Simulation summary

Task: estimate the DFT (PBEsol) result for cubic Ni2AuSn [Fm-3m, no. 225].
Answer: DOS at the Fermi level 0.515 states/eV per atom, Fermi-surface average of vF 6.875 10⁵ m/s, modulus of rigidity (Hill average) 31.94 GPa, E_Hill 90.29 GPa, C11 184.6 GPa and C12 169.3 GPa

Task: estimate the DFT-LDA result for TiN (titanium(III) nitride).
Answer: DOS at the Fermi level 0.399 states/eV per atom and Fermi-surface average of vF 7.442 10⁵ m/s

Task: estimate the DFT (PBEsol) result for monoclinic Ag2As2S3Te3 [Cm, no. 8].
Answer: DOS at the Fermi level 0.187 states/eV per atom

Q: What does DFT (PBE) give for MnWSb2 [P-3m1] (at 3 GPa) (remark: doubtful: the k-mesh, or the interpolation on it, may be too coarse)?
A: The DOS at the Fermi level is 0.836 states/eV per atom, the Fermi-surface average of vF is 2.897 10⁵ m/s and the spin polarisation in the vicinity of the Fermi level is -40.84 %.

Task: estimate the DFT (PBE) result for monoclinic PtCo3GeSi3 [Pm, no. 6] ((001) biaxial strain, ε∥ = +2.4%, ε⊥ = 0).
Answer: DOS at the Fermi level 0.380 states/eV per atom, energy relative to the unstrained structure 18.22 meV per atom and mean in-plane normal stress in the tension-positive convention 8.793 GPa

Q: What does DFT (PBEsol) give for MAX-phase Ti2CGe (uniaxial strain ∥ [0001]: -0.75%) (remark: doubtful)?
A: The DOS at the Fermi level is 0.389 states/eV per atom.

Q: What does DFT-LDA give for hexagonal Mn3Pt [P63/mmc, no. 194] (uniaxial strain ∥ [1-100]: +3%)?
A: The DOS at the Fermi level is 0.504 states/eV per atom, the energy relative to the unstrained structure is 12.41 meV per atom and the uniaxial stress σ (positive in tension) is 11.56 GPa.

Q: What does RPBE give for cubic Co (cobalt metal) [Fm-3m, no. 225] (ferromagnetic order)?
A: The DOS at the Fermi level is 1.233 states/eV per atom, the Fermi-surface average of vF is 3.645 10⁵ m/s, the spin polarisation in the vicinity of the Fermi level is -75.33 % and the largest on-site spin moment is 1.700 μB.
Experimentally, Co (cubic close-packed (fcc), nanocrystalline, Fm-3m) has an ordered moment of 1.8 μB (film, 21.6 nm, for Co, 300 K, SQUID magnetometry).

Task: estimate the PBE+SOC result for L12 TaCo3 [Pm-3m, no. 221] (under an applied pressure of 5 GPa).
Answer: DOS at the Fermi level 0.786 states/eV per atom and Fermi-surface average of vF 2.932 10⁵ m/s

Q: What does DFT (PBE) give for cubic GdB6 (gadolinium hexaboride) [Pm-3m, no. 221]?
A: The DOS at the Fermi level is 0.235 states/eV per atom, the spin polarisation in the vicinity of the Fermi level is -62.14 %, the modulus of rigidity (Hill average) is 95.34 GPa, the E_Hill is 240.6 GPa, the C11 is 463.5 GPa and the C12 is 20.58 GPa.
Measurements on GdB6 (Pm-3m) find a Young's modulus of 209 GPa (polycrystal, 96.7% dense), a C11 of 467 GPa (single crystal, 200 K, ultrasonic) and a C12 of 51 GPa (single crystal, 200 K, ultrasonic).

Q: What does r2SCAN meta-GGA give for tetragonal WSeO6 [P4/mmm, no. 123] (under an applied pressure of 3 GPa)?
A: The DOS at the Fermi level is 0.152 states/eV per atom.

Q: What does DFT (PBE) give for tetragonal GeBiGaSe4 [I-4m2, no. 119]?
A: The DOS at the Fermi level is 0.283 states/eV per atom.